PBE+U run on sodium iron titanium fluoride (NaFeTi2F11) (C2/m, monoclinic) finished: largest spin moment on one atom = 3.790 μB
r2SCAN run on K2TeBr6 (Fm-3m, cubic), pressurized to 2 GPa finished: lattice constant a = 10.40 Å, density = 4.040 g/cm³, mean distance to the nearest neighbour = 2.900 Å, mean distance from the Te site to its 6 nearest neighbours = 2.678 Å; vs observed: K2TeBr6 (Fm-3m) at ambient pressure: a = 10.746 Å (diffraction)
PBEsol run on ordered Ga2.5Al2.5C3As (P3m1, trigonal), (0001) in-plane biaxial strain of +1% finished: lattice constant a = 3.523 Å, lattice constant c = 24.06 Å, density = 4.530 g/cm³, mean distance to the nearest neighbour = 2.084 Å, shortest distance from Ga to its first shell of neighbours = 1.986 Å, longest distance from Ga to its first shell of neighbours = 2.402 Å
GFN1-xTB (tight binding) run on ordered Ge0.125Si0.875 (R3m, rhombohedral), (0001) in-plane biaxial strain of -2.25% finished: energy relative to the unstrained cell = 13.09 meV/atom, mean in-plane stress, positive in tension = -4.329 GPa
r2SCAN run on ordered Hf0.5Zr0.5N (P-6m2, hexagonal) finished: lattice constant a = 3.160 Å, lattice constant c = 21.81 Å, density = 10.49 g/cm³, mean distance to the nearest neighbour = 2.269 Å, shortest distance from N to its first shell of neighbours = 2.256 Å, longest distance from N to its first shell of neighbours = 2.299 Å
r2SCAN run on tantalum tungsten molybdenum arsenide (TaWMoAs3) (Amm2, orthorhombic) finished: volume = 16.6 Å³ per atom
PBE run on Pb6MgZnSe8 (P2/m) (remark: doubtful: the gap is so narrow that the bands may be inverted) finished: hole mass (harmonic mean over directions) = 0.143 m_e
PBEsol run on tantalum carbide (TaC) (F-43m, cubic), +2.25% [001]/[110] shear strain finished: density of states within about 0.2 eV of the Fermi level = 0.361 states/eV per atom, mean Fermi velocity = 6.918 10⁵ m/s, energy relative to the unstrained cell = 1.910 meV/atom, shear stress = 1.980 GPa